Q: What does r2SCAN+D3 give for SrGa2O4 (space group P21/c)?
A: The high-frequency dielectric constant is 3.18.

In the lab, InSb (F-43m) shows a shear modulus of 22.1 GPa (isotropic average of measured elastic constants), a Young's modulus of 61.9 GPa (zincblende, isotropic polycrystal average), a Poisson's ratio of 0.27 (sphalerite), a C11 of 64.72 GPa (single crystal, 300 K) and a C12 of 37.4 GPa (cubic).
Task: estimate the AM05 result for indium monoantimonide-I.
Answer: effective isotropic shear modulus μ 21.4 GPa, isotropic Young's modulus 54.6 GPa, Poisson's ratio of a randomly oriented polycrystal 0.275, elastic stiffness constant C11 59.5 GPa, elastic stiffness constant C12 30.9 GPa and elastic stiffness constant C13 30.9 GPa

Task: estimate the B3LYP result for orthorhombic Ag2 Ba1 S4 Sn1 (space group No. 23).
Answer: computed Eg^dir 2.61 eV

In experiments on CaCO3 (R-3c), the bulk modulus is 69 GPa (calcite, 298 K).
Task: estimate the PBE+D3, Reuss's bound, as under hydrostatic pressure result for calcite (calcium carbonate).
Answer: K0 75 GPa

Experimentally, V2GeC (P63/mmc) has a = 3, c = 12.25 Å (MAX phase).
Task: estimate the vdW-DF-cx result for V2GeC (space group P63/mmc).
Answer: cell parameter a 2.981 Å and unit cell dimension c 12.061 Å

Experimentally, Sr2CaWO6 (P21/c) has a volume of 13.84 Å³/atom (293 K, diffraction).
Task: estimate the rVV10 result for double perovskite Sr2CaWO6 (space group No. 14).
Answer: cell volume per atom 14.2 Å^3/atom

Q: What does r2SCANh give for tetragonal copper cobalt tin sulphide (space group No. 121)?
A: The computed Eg^dir is 1.56 eV.

Q: What does r2SCAN+rVV10 give for caesium silver bismuth bromide double perovskite (remark: the highest polar mode's)?
A: The zone-centre transverse optical phonon frequency is 149 cm^-1.

Q: What does r²SCAN give for Y-124 (Y-124)?
A: The Poisson's ratio of a randomly oriented polycrystal is 0.312, the elastic stiffness constant C11 is 277 GPa, the elastic stiffness constant C12 is 77.0 GPa, the elastic stiffness constant C13 is 108 GPa, the elastic stiffness constant C33 is 193 GPa and the elastic stiffness constant C66 is 59.1 GPa.

In the lab, CoBr2 (P-3m1) shows a = 3.728 Å (CdI2 type).
Q: What does vdW-DF3-opt2 give for CdI2-type cobaltous bromide?
A: The cell parameter a is 3.679 Å and the unit cell dimension c is 5.947 Å.

Q: What does revTPSS give for tetragonal Ba2 Cl2 Cu3 O4 (space group No. 139)?
A: The magnetization M is 0.07 Bohr magnetons per atom.

Q: What does RPA give for alpha-zirconium monosilicide (on the r2SCAN structure)?
A: The cohesive energy E_coh is 6.13 eV per atom.

Task: estimate the B3LYP result for cubic Cd1 S4 Yb2 (space group No. 227).
Answer: Yb spin moment 0.95 Bohr magnetons

Task: estimate the r2SCAN0 result for orthorhombic Ba5 In4 S7 Te4 (space group No. 44).
Answer: E_f -1.67 eV per atom

In experiments on Ca3WO6 (P21/c), a = 5.54, b = 5.79 Å (powder XRD, on the paper's own axes).
Q: What does LAK give for double perovskite tricalcium tungstate?
A: The cell parameter a is 5.558 Å, the cell length b is 5.835 Å, the unit cell dimension c is 9.746 Å and the lattice parameter β is 124.48 °.

Measurements on MgS (Fm-3m) find a = 5.19 Å (NaCl, 298 K).
Task: estimate the revPBE+D3 result for rock-salt magnesium monosulfide.
Answer: cell parameter a 5.122 Å

As measured, Au2 K2 S4 Sn1 (P-1) has a band gap of 2.78 eV.
Q: What does G₀W₀@r2SCAN give for triclinic Au2 K2 S4 Sn1 (space group No. 2) (on the r2SCAN+rVV10 structure)?
A: The computed bandgap energy is 3.19 eV.

As measured, Mn2O3 (ζ, perovskite, P-1) has a band gap of 0.45 eV (direct).
Q: What does RPBE give for orthorhombic bixbyite manganic oxide?
A: The computed Eg^dir is 0.19 eV.

Task: estimate the LAK result for CdSb (space group Pbca).
Answer: effective isotropic shear modulus μ 18.2 GPa, isotropic Young's modulus 46.7 GPa, Poisson's ratio of a randomly oriented polycrystal 0.286, elastic stiffness constant C11 42.3 GPa, elastic stiffness constant C12 28.5 GPa and elastic stiffness constant C13 26.4 GPa

Task: estimate the r2SCANh result for orthorhombic disilver chromate.
Answer: computed Eg^dir 2.45 eV

Task: estimate the B3LYP result for monoclinic Na1 P2 S6 Sm1 (space group No. 14).
Answer: cell parameter a 12.254 Å, cell length b 7.434 Å, unit cell dimension c 11.334 Å and lattice parameter β 110.73 °

When CoAl (Pm-3m) is measured, a = 2.86 Å.
Task: estimate the r²SCAN result for β-cobalt monoaluminide.
Answer: cell parameter a 2.831 Å

In experiments on Ba3 Er2 P4 S16 (Pbcn), the volume is 24.56 Å³/atom (293 K, diffraction).
Q: What does vdW-DF2 give for orthorhombic Ba3 Er2 P4 S16 (space group No. 60)?
A: The cell volume per atom is 26.9 Å^3/atom.

Q: What does optB88-vdW give for half-Heusler lithium zinc phosphide?
A: The E_f is -0.61 eV per atom.